Simulation summary

At the SOGGA level, neutral Ni on the Pt site (Ni_{Pt}) in RuPtNiAl₃ (P4mm) (cell size N_atoms = 24) shows a density of states N(E) averaged over approximately EF ± 0.4 eV of 0.350 states/eV per atom.
According to r²SCAN+SOC, a neutral Ta vacancy (V_{Ta}) in a sheet of Zr₂TaSe₆ (cell size N_atoms = 36) has a density of states N(E) averaged over approximately EF ± 0.4 eV of 0.222 states/eV per atom.
According to HSE06 hybrid DFT, MgV₂O₄ (I4₁/amd) has a density of states N(E) averaged over approximately EF ± 0.4 eV of 0.001 states/eV per atom and a highest spin magnetic moment among all atomic sites of 1.635 μB. Experiment gives MgV2O4 (I41/amd) an ordered moment of 0.7 μB (for V, neutron diffraction).
According to HSE06 hybrid DFT, a neutral Ga vacancy (V_{Ga}) (site 2 of 2) in InGa₃N₂As₂ (Cmm2) (cell size N_atoms = 32) has a density of states N(E) averaged over approximately EF ± 0.4 eV of 0.153 states/eV per atom.
According to r2SCAN meta-GGA, Ba₃NiRu₂Ir₃Sb₆ (F222) has a density of states N(E) averaged over approximately EF ± 0.4 eV of 0.569 states/eV per atom.
At the MS0 level, neutral interstitial Ga (Gaᵢ) in Sc₃PdGa₅ (P31m) (cell size N_atoms = 27) shows a density of states N(E) averaged over approximately EF ± 0.4 eV of 0.354 states/eV per atom.
According to r²SCAN+rVV10+SOC, Ba₄SnPbBi₅ (Pm) has a density of states N(E) averaged over approximately EF ± 0.4 eV of 0.442 states/eV per atom.
According to DFT (PBEsol), Ni2AlSi3 (C2221) has a density of states N(E) averaged over approximately EF ± 0.4 eV of 0.206 states/eV per atom.
At the r2SCAN meta-GGA level, Na substituting for W in W (Im-3m) (1 in 32) shows a density of states N(E) averaged over approximately EF ± 0.4 eV of 0.403 states/eV per atom.
At the revTPSS level, CaFeRuSiP (Imm2) shows a density of states N(E) averaged over approximately EF ± 0.4 eV of 0.641 states/eV per atom.
At the r2SCAN meta-GGA level, Ru₃Ga (P6₃/mmc) (remark: doubtful: the average over energy may be far from the value at the Fermi level itself, and can even change the other way) shows a density of states N(E) averaged over approximately EF ± 0.4 eV of 1.260 states/eV per atom.
At the DFT-LDA level, a S substitutional on N (S_{N}) (next to 1 Nb, 1 Ta and 4 Ti) in Ti₂TaNbN₄ (I4/mmm) (site fraction 1/20) shows a density of states N(E) averaged over approximately EF ± 0.4 eV of 0.436 states/eV per atom.
At the vdW-DF3-opt1 level, hexagonal ZrO (P6̄2m) (remark: doubtful: the average over energy may be far from the value at the Fermi level itself, and can even change the other way) shows a density of states N(E) averaged over approximately EF ± 0.4 eV of 0.102 states/eV per atom.
At the r²SCAN+SOC level, Zr₆PdBi₂ (P31m) shows a density of states N(E) averaged over approximately EF ± 0.4 eV of 0.696 states/eV per atom.
According to DFT (PBEsol), Li substituting for Al in TiCu2Al (Fm-3m) (1 in 8) has a density of states N(E) averaged over approximately EF ± 0.4 eV of 0.409 states/eV per atom.
At the DFT (PBEsol) level, a neutral Rb vacancy (V_{Rb}) in Rb₂TcF₆ (P3̄m1) (cell size N_atoms = 27) (remark: doubtful: the average over energy may be far from the value at the Fermi level itself, and can even change the other way) shows a density of states N(E) averaged over approximately EF ± 0.4 eV of 0.962 states/eV per atom.